Calculated properties

Experiment gives InP (P63mc) a band gap of 1.42 eV (nanostructure, 300 K, photoluminescence).
Q: What does GW (G0W0 from LDA) give for wurtzite InP (P63mc) (+1.5% uniaxial strain along [0001])?
A: The computed min. direct gap is 0.918 eV.

In experiments on Mo2Se3Te (alloy, P63/mmc), the optical gap is 1.42 eV (1 layer, photoluminescence peak).
Task: estimate the DFT (LDA) result for Mo2Se3Te (P3m1) (-2.4% uniaxial strain along [11-20]).
Answer: computed min. direct gap 1.188 eV

In the lab, AlP (F-43m) shows a smallest direct gap of 3.62 eV (zincblende, 298 K).
Q: What does DFT-HSE06 give for zinc-blende AlP (F-43m)?
A: The computed min. direct gap is 4.038 eV.

Q: What does DFT-PBEsol give for AlNaCs₂Cl₆ (Fm3̄m, cubic)?
A: The computed min. direct gap is 4.064 eV.

As measured, Tl3AsSe3 (R3m) has a band gap of 1.3 eV.
Task: estimate the GW (G0W0 from PBE) result for thallium arsenic selenide (Tl₃AsSe₃) (R3m, rhombohedral).
Answer: computed min. direct gap 1.228 eV

Task: estimate the HSE06@PBE result for SnSi6Ge7 (C2) (+1% biaxial strain in the (100) plane).
Answer: computed min. direct gap 1.281 eV

Task: estimate the rev-vdW-DF2 result for zirconium tetrachloride (ZrCl₄) (P2/c, monoclinic).
Answer: computed min. direct gap 3.549 eV

Q: What does DFT-HSE06 give for Cs2AgInI6 (Fm-3m)?
A: The computed min. direct gap is 0.190 eV.